DFT results

With DFT-PBE, we obtain for VW2Si6 (Fmmm) a unit-cell parameter a of 4.540 Å, a unit-cell parameter b of 7.861 Å, a lattice constant c of 13.60 Å, a calculated density of 8.036 g/cm3 and a mean nearest-neighbor separation of 2.596 Å. With rigid-ion Morse (force field), we obtain for Li2O (Fm-3m) (+3.6% biaxial strain in the (110) plane) (remark: without LO-TO splitting) a highest Γ-point phonon frequency of 531 1/cm. When unstrained Li2O (antifluorite, Fm-3m) is measured, the highest zone-centre phonon is 520 cm⁻¹ (powder, Raman spectroscopy).